| formula | symmetry | case | functional | result | expt. |
|---|---|---|---|---|---|
| Ag2 Au1 In1 | P4/mmm | - | PBEsol | lowest optical phonon at the zone centre (negative if imaginary) 67.62 cm⁻¹ | - |
| Co2 V1 Zn1 | P4/mmm | +4.5% shear strain between [110] and [001] | PBEsol | lowest optical phonon at the zone centre (negative if imaginary) 178.6 cm⁻¹ | - |
| W2AlGaS8 | Cm | +6.75% shear strain between [010] and [100] | PET-OMat-S (machine-learned potential) | lowest optical phonon at the zone centre (negative if imaginary) 78.66 cm⁻¹ | - |
| As1 Ir1 Te1 | Pmn2₁ | +2% biaxial strain in the (100) plane | SevenNet-0 (machine-learned potential) | energy relative to the unstrained cell 6.838 meV/atom; mean in-plane stress, positive in tension 2.514 GPa | - |
| CrB-type TaB | - | +1.5% uniaxial strain along [001], other dimensions held | r2SCAN | mean distance to the nearest neighbour 2.161 Å; shortest distance from Ta to its first shell of neighbours 2.406 Å; longest distance from Ta to its first shell of neighbours 2.555 Å | - |
| La2Ga3Ge | Pmm2 | - | SOGGA11 | formation energy -0.83 eV/atom | - |
| InHCl | I4/mmm | at 4 GPa | HISS | calculated smallest direct gap 3.384 eV | - |
| Al1 Cu2 Ni1 | P4/mmm | - | PBEsol | volume 11.5 Å³/atom | - |
| Al2 Ga1 In1 N4 | R3m | -2.4% biaxial strain in the (0001) plane | PBE0 | calculated smallest direct gap 2.777 eV | - |
| Ba2SbAs3Bi2 | P1 | - | r2SCAN | highest zone-centre vibration of the computed cell 224.1 cm⁻¹; energy of mixing from BaAs2Bi and BaSb2Bi in the C2/m structure 4.017 meV/atom | - |
| Cd5 Se6 Zn1 | P3m1 | - | Stillinger-Weber (force field) | volume 26.8 Å³/atom | - |
| H2 I1 La1 | P3̄m1 | +3.6% shear strain between [11-20] and [0001] | r2SCAN+D3(BJ) | lowest optical phonon at the zone centre (negative if imaginary) 33.22 cm⁻¹ | - |
| Pt2 Re1 Ti3 | P4/mmm | - | LDA | density of states within about 0.2 eV of the Fermi level 0.955 states/eV per atom | - |
| Ba2 Cd1 H6 | Fm3̄m | - | PBEsol | volume 14.3 Å³/atom | - |
| pyrite-type SnO₂ | Pa3̄ | - | N12 | calculated band gap 1.09 eV | SnO2 (P42/mnm): band gap 3.6 eV (300 K, optical) |
| Mg1 S6 Ta2 | Imm2 | - | r2SCAN | lowest optical phonon at the zone centre (negative if imaginary) -63.70 cm⁻¹ | - |